When hexagonal MoZrN₂ (#187) ((0001) biaxial strain, ε = +1%) is calculated with PBEsol, the strain along the (0001) plane normal is -0.534 %. When trigonal Fe₈Mo₃Ti (#156) is calculated with LDA, the a-axis length is 4.596 Å, the cell length c is 7.453 Å, the crystallographic density D_x is 9.530 g/cc, the average nearest-neighbor distance ⟨d_NN⟩ is 2.384 Å, the d_min(Mo–first shell) is 2.657 Å and the first-shell Mo bond distance (max.) is 2.837 Å. Experimentally, NiZr (CrB type, Cmcm) has a band gap of 0 eV (a metal, no gap). When B2 NiZr is calculated with PBE, the calculated E_g is 0.0 eV. We ran LDA on Ge2Y2Te5 (P-3m1) (-3% biaxial strain in the (0001) plane) and found that its calculated minimum direct band gap is 0.970 eV. When SnGeSc2Sb2S8 (C222) (+4.5% biaxial strain in the (001) plane, other dimensions held) is calculated with PET-OMat-S (machine-learned potential), the E_strain is 32.23 meV per atom and the half-trace of the in-plane stress tensor (compression negative) is 4.497 GPa. We ran r2SCAN on monoclinic NbHfNO₃ (#4) and found that its a-axis length is 5.045 Å, its b is 5.079 Å, its cell length c is 5.283 Å, its crystallographic density D_x is 8.285 g/cc, its average nearest-neighbor distance ⟨d_NN⟩ is 2.011 Å and its angle between the a and c axes of the conventional cell is 99.15 deg. We ran GFN1-xTB (tight binding) on tetragonal In₄SbAs₂P (#111) (-3% equibiaxial strain in (110), other strain components zero) and found that its E_strain is -18.61 meV per atom and its half-trace of the in-plane stress tensor (compression negative) is 1.904 GPa. When cubic AuHf (#221) is calculated with MACE-MPA-0 (machine-learned potential), the formation energy per atom is -0.4 eV per atom. We ran PBEsol on rhombohedral NbSnH₄ (#166) (lattice parameters set to TiNbH₄ values) and found that its average DOS within approximately ±0.2 eV of the Fermi level is 0.388 states/eV per atom. We ran PBE on a nanosheet of CrOI (remark: not the ground state; doubtful: the gap is so narrow that the bands may be inverted) and found that its average electron effective mass is 0.75 m_e. We ran r2SCAN on tetragonal TiZr₂HfO₈ (#121) (ε_[001] = +1.6%, uniaxial) (remark: doubtful) and found that its average electron effective mass is 3.06 m_e. We ran PET-MAD-S 1.6 (machine-learned potential) on cubic double perovskite TaBiBa₂O₆ (ε_[111] = +1%, uniaxial) and found that its average volume per atom is 16 Å³/atom. Experimentally, TiO2 (P42/mnm) has a volume of 10.41 Å³/atom (diffraction). We ran Buckingham (force field) on TiO2-II (Pbcn) and found that its average volume per atom is 10 Å³/atom. When orthorhombic GaInN₂ (#59) is calculated with rev-vdW-DF2 (remark: doubtful: the gap is so narrow that the bands may be inverted), the average electron effective mass is 0.06 m_e. Measurements on Sc3BTl (Pm-3m) find a volume of 18.47 Å³/atom (diffraction). We ran MACE-MPA-0 (machine-learned potential) on cubic Sc₃BTl (#221) and found that its average volume per atom is 20 Å³/atom. When Cs2SiF6 (Fm-3m) is measured, the formation enthalpy is -2801 kJ/mol (298 K). We ran PBEsol on cubic Cs₂SiF₆ (#225) and found that its formation energy per atom is -3.2 eV per atom. We ran vdW-DF2 on rhombohedral Al₉Sr₅ (#166) ((0001) biaxial strain, ε = +1%) and found that its average DOS within approximately ±0.4 eV of the Fermi level is 0.448 states/eV per atom. We ran r2SCAN on tetragonal PbTl₄Te₃ (#140) ((001) biaxial strain, ε = +1.5%) and found that its strain along the (001) plane normal is -1.213 %. When Si3C2Sn (P3m1) (+2.4% biaxial strain in the (0001) plane, other dimensions held) is calculated with PBE (remark: doubtful), the average DOS within approximately ±0.2 eV of the Fermi level is 0.056 states/eV per atom. We ran PBEsol on Zn3SeTe2 (Imm2) and found that its polycrystalline transverse sound velocity is 2.113 km/s and its θ_D^el is 237.2 K. We ran PET-OMat-S (machine-learned potential) on rhombohedral Zn₃CdS₃Se (#160) (ε_[0001] = -0.5%, uniaxial) and found that its E_strain is 0.175 meV per atom and its longitudinal stress in uniaxial tension (+) or compression (−) is -0.484 GPa. We ran LDA on rhombohedral GaIn₂Sc₂N₅ (#160) and found that its formation energy per atom is -1.0 eV per atom. In experiments on unstrained LiNbO3 (R3c), the smallest direct gap is 4.12 eV (optical absorption). When ferroelectric LiNbO3 (R3c) (-2.4% biaxial strain in the (11-20) plane) is calculated with HSE06@PBE, the calculated minimum direct band gap is 5.450 eV. We ran rigid-ion Morse (force field) on tetragonal ZrMgLi₂O₄ (#119) (under uniaxial strain of +1.6% in the [001] direction, other dimensions fixed) and found that its E_strain is 0.788 meV per atom and its longitudinal stress in uniaxial tension (+) or compression (−) is 1.531 GPa.